In₃Ga₃Sb₂As₃P in Cm | PET-MAD-S 1.6 (machine-learned potential) | volume 27.0 Å³/atom
delta′-NbN, -0.5% (112̄0) biaxial strain | GGA-PBEsol | volume 10.4 Å³/atom; vs lab value: unstrained NbN (P63/mmc): volume 10.55 Å³/atom (diffraction)
ordered CuAlSe₀.₅S₀.₅Te in C2, +3% uniaxial deformation along [010] | SevenNet-0+D3(BJ) (machine-learned potential) | volume 23.1 Å³/atom
TaTiMn₄ in F4̄3m | GGA-PBEsol | volume 12.5 Å³/atom